When ScAuSn (F-43m) at ambient pressure is measured, the volume is 22.04 Å³/atom (diffraction). Within DFT-r2SCAN, MgAgAs-type ScAuSn (under 2 GPa) is found to have a mean atomic volume of 22.2 A^3/atom. Within DFT-PBEsol, CdZn5Te6 (space group P3m1, #156) (in the unit cell of MgZn5Te6) is found to have a lowest q = 0 optical phonon frequency ν_opt (minus sign if imaginary) of 22.96 1/cm. Measurements on unstrained TaFeSb (F-43m) find a band gap of 0.53 eV (room-temperature FTIR reflectance). Within DFT-HSE06, half-Heusler TaFeSb ((111) in-plane biaxial strain of +2.4%) is found to have a computed VBM–CBM gap of 1.53 eV. In experiments on Ga0.5Al0.5As (alloy, F-43m), the thermal conductivity is 11 W/(m K) (alloy). ordered Ga0.5Al0.5As (space group C2/m, #12) was studied in PET-OMat-S+D3(BJ) (machine-learned potential), where its mean κ_lat (T = 300 K) equals 21.37 W/mK and its orientation-averaged phonon thermal conductivity at 300 K for isotopically pure material equals 21.60 W/mK.